{"compound": "L12 Rh₃Zr", "space_group": "No. 221", "experiment": "Debye temperature = 436 K (calorimetric)", "method": "PBE+D3", "longitudinal speed of sound [km/s]": 6.00, "transverse speed of sound [km/s]": 3.36, "Debye temperature [K]": 448}
{"compound": "C15 V₂Zr", "space_group": "No. 227", "experiment": "Debye temperature = 219 K (Laves phase, calorimetric)", "method": "rev-vdW-DF2", "longitudinal speed of sound [km/s]": 4.96, "transverse speed of sound [km/s]": 1.35, "Debye temperature [K]": 180}
{"compound": "1T-CrTe₂", "method": "optB86b-vdW", "longitudinal speed of sound [km/s]": 3.16, "transverse speed of sound [km/s]": 1.71, "Debye temperature [K]": 190}
{"compound": "CrP₄", "space_group": "No. 15", "method": "optB88-vdW", "longitudinal speed of sound [km/s]": 8.12, "transverse speed of sound [km/s]": 5.06, "Debye temperature [K]": 660}
{"compound": "rock-salt VN", "space_group": "Fm-3m", "experiment": "Debye temperature = 527 K (NaCl type, 298 K, diffraction, X-ray Debye-Waller factors)", "method": "BEEF-vdW", "longitudinal speed of sound [km/s]": 8.72, "transverse speed of sound [km/s]": 4.87, "Debye temperature [K]": 777}
{"compound": "marshite (CuI)", "experiment": "longitudinal speed of sound = 2.797 km/s (zincblende, single crystal, 300 K, Hill average of single-crystal constants, ultrasonic pulse), Debye temperature = 181 K (zincblende)", "method": "r²SCAN", "longitudinal speed of sound [km/s]": 3.36, "transverse speed of sound [km/s]": 1.68, "Debye temperature [K]": 184}
{"compound": "NiYC₂", "space_group": "No. 38", "experiment": "NiYC2 (Cm): Debye temperature = 620 K (polycrystal, calorimetric, relaxation calorimetry)", "method": "LAK", "longitudinal speed of sound [km/s]": 7.09, "transverse speed of sound [km/s]": 4.15, "Debye temperature [K]": 586}
{"compound": "OsCa₃LiO₆", "space_group": "No. 167", "method": "BLYP", "longitudinal speed of sound [km/s]": 5.59, "transverse speed of sound [km/s]": 3.11, "Debye temperature [K]": 436}
{"compound": "AuBe5-type Ni₅Zr", "space_group": "No. 216", "experiment": "Debye temperature = 485 K (AuBe5 type)", "method": "LAK", "longitudinal speed of sound [km/s]": 6.01, "transverse speed of sound [km/s]": 3.37, "Debye temperature [K]": 474}
{"compound": "A15 IrCr₃", "experiment": "Debye temperature = 449 K (calorimetric, specific heat)", "method": "optB88-vdW", "longitudinal speed of sound [km/s]": 5.55, "transverse speed of sound [km/s]": 2.94, "Debye temperature [K]": 418}
{"compound": "rhombohedral Sb", "experiment": "longitudinal speed of sound = 3140 m/s (α-As type), transverse speed of sound = 1800 m/s, or 1.8 km/s (295 K), Debye temperature = 200 K (rhombohedral, 298 K, calorimetric)", "method": "r²SCAN", "longitudinal speed of sound [km/s]": 3.23, "transverse speed of sound [km/s]": 1.96, "Debye temperature [K]": 192}
{"compound": "marcasite-type RuSb₂", "experiment": "Debye temperature = 359 K (single crystal, calorimetric, specific heat)", "method": "PBE+D3", "longitudinal speed of sound [km/s]": 5.15, "transverse speed of sound [km/s]": 3.04, "Debye temperature [K]": 358}
{"compound": "Cr₂HgSe₄", "space_group": "No. 227", "experiment": "Debye temperature = 540 K (spinel, high temperature range)", "method": "revPBE+D3", "remark": "D3 may have made this false", "longitudinal speed of sound [km/s]": 3.94, "transverse speed of sound [km/s]": 1.78, "Debye temperature [K]": 212}
{"compound": "hexagonal TaB₂", "experiment": "Debye temperature = 452 K (calorimetric, low-temperature heat capacity)", "method": "PBEsol", "longitudinal speed of sound [km/s]": 6.96, "transverse speed of sound [km/s]": 4.13, "Debye temperature [K]": 652}
{"compound": "Nb2AlC MAX phase", "space_group": "P63/mmc", "experiment": "longitudinal speed of sound = 7165 m/s (211 MAX phase), transverse speed of sound = 4.306 km/s (polycrystal, ultrasonic speeds of sound), Debye temperature = 577 K (211 MAX phase, from elastic constants)", "method": "PBE", "longitudinal speed of sound [km/s]": 7.18, "transverse speed of sound [km/s]": 4.26, "Debye temperature [K]": 572}
{"compound": "Os₄LaSb₁₂", "space_group": "No. 204", "experiment": "Debye temperature = 270 K (single crystal, calorimetric, relaxation calorimetry)", "method": "LDA", "longitudinal speed of sound [km/s]": 4.47, "transverse speed of sound [km/s]": 2.46, "Debye temperature [K]": 284}
{"compound": "CrB-type NbB", "experiment": "Debye temperature = 566 K (calorimetric, traces of Nb3B2, low-temperature specific heat)", "method": "AM05", "longitudinal speed of sound [km/s]": 8.60, "transverse speed of sound [km/s]": 5.30, "Debye temperature [K]": 777}
{"compound": "bct In", "experiment": "longitudinal speed of sound = 2.5 km/s, transverse speed of sound = 0.91 km/s, Debye temperature = 109 K (tetragonal)", "method": "optB88-vdW", "longitudinal speed of sound [km/s]": 2.45, "transverse speed of sound [km/s]": 0.811, "Debye temperature [K]": 89.3}
{"compound": "zinc-blende HgSe", "space_group": "F-43m", "experiment": "Debye temperature = 151 K (zincblende, from elastic constants, low-temperature limit)", "method": "BLYP", "longitudinal speed of sound [km/s]": 2.71, "transverse speed of sound [km/s]": 1.37, "Debye temperature [K]": 140}
{"compound": "ZrSiS", "space_group": "No. 129", "method": "revPBE+D3", "longitudinal speed of sound [km/s]": 7.42, "transverse speed of sound [km/s]": 4.50, "Debye temperature [K]": 582}
{"compound": "B2 ZnCu", "experiment": "Debye temperature = 252 K (β' (CsCl type), from Mössbauer second-order Doppler shift, about 49 at.% Zn, 67Zn Mössbauer second-order Doppler)", "method": "SCAN", "longitudinal speed of sound [km/s]": 4.64, "transverse speed of sound [km/s]": 2.10, "Debye temperature [K]": 268}
{"compound": "zinc-blende AlP", "space_group": "No. 216", "experiment": "Debye temperature = 687 K (300 K)", "method": "LDA", "longitudinal speed of sound [km/s]": 7.98, "transverse speed of sound [km/s]": 4.44, "Debye temperature [K]": 537}
{"compound": "γ-Si₃N₄", "space_group": "No. 227", "experiment": "longitudinal speed of sound = 12.55 km/s (cubic spinel (gamma), ceramic, Brillouin scattering), transverse speed of sound = 7.84 km/s (cubic spinel (gamma), ceramic, Brillouin scattering); Si3N4 (phase not stated): Debye temperature = 1150 K", "method": "BLYP", "longitudinal speed of sound [km/s]": 12.4, "transverse speed of sound [km/s]": 7.94, "Debye temperature [K]": 1252}
{"compound": "Ti₂Na₂Sb₂O", "space_group": "No. 139", "experiment": "Debye temperature = 209 K (calorimetric, low-temperature heat capacity fit)", "method": "PBE", "longitudinal speed of sound [km/s]": 4.34, "transverse speed of sound [km/s]": 2.39, "Debye temperature [K]": 285}
{"compound": "Tl-2212 (Cu₂CaBa₂Tl₂O₈)", "experiment": "Debye temperature = 254 K (Tl-2212, polycrystal, calorimetric, low-temperature limit, low-temperature specific heat)", "method": "revTPSS", "longitudinal speed of sound [km/s]": 4.58, "transverse speed of sound [km/s]": 2.54, "Debye temperature [K]": 342}
{"compound": "Th3P4-type La₃Se₄", "experiment": "Debye temperature = 195 K (calorimetric)", "method": "optB86b-vdW", "longitudinal speed of sound [km/s]": 4.11, "transverse speed of sound [km/s]": 2.15, "Debye temperature [K]": 241}
{"compound": "cubic Mg₂Ge", "experiment": "Debye temperature = 363 K", "method": "rev-vdW-DF2", "longitudinal speed of sound [km/s]": 5.96, "transverse speed of sound [km/s]": 3.77, "Debye temperature [K]": 443}
{"compound": "zinc-blende ZnS", "space_group": "F-43m", "experiment": "longitudinal speed of sound = 5.38 km/s (sphalerite, isotropic polycrystal average), transverse speed of sound = 2.56 km/s (sphalerite, mean value for mineral), Debye temperature = 315 K (cubic, 300 K)", "method": "BEEF-vdW", "longitudinal speed of sound [km/s]": 5.28, "transverse speed of sound [km/s]": 2.88, "Debye temperature [K]": 346}
{"compound": "antimonselite (Sb₂Se₃)", "experiment": "Debye temperature = 240 K (80 K)", "method": "r²SCAN", "longitudinal speed of sound [km/s]": 2.43, "transverse speed of sound [km/s]": 1.37, "Debye temperature [K]": 137}
{"compound": "Cr", "space_group": "No. 229", "experiment": "longitudinal speed of sound = 6.65 km/s (polycrystal, 293 K), transverse speed of sound = 4.03 km/s (isotropic), Debye temperature = 630 K (bcc)", "method": "PBEsol", "longitudinal speed of sound [km/s]": 7.74, "transverse speed of sound [km/s]": 4.18, "Debye temperature [K]": 617}
{"compound": "distorted-rutile NbO₂", "space_group": "No. 88", "experiment": "longitudinal speed of sound = 7.877 km/s (tetragonal, 298 K, Hill average from single-crystal constants, ultrasonic pulse), transverse speed of sound = 4.069 km/s (tetragonal, 298 K, Hill average from single-crystal constants, ultrasonic pulse), Debye temperature = 591 K (single crystal, 295 K, from elastic constants, ultrasonic pulse transit times)", "method": "r2SCAN+D4", "longitudinal speed of sound [km/s]": 7.83, "transverse speed of sound [km/s]": 3.94, "Debye temperature [K]": 575}
{"compound": "CaF2-type CoSi₂", "experiment": "Debye temperature = 510 K", "method": "LAK", "longitudinal speed of sound [km/s]": 7.47, "transverse speed of sound [km/s]": 3.75, "Debye temperature [K]": 530}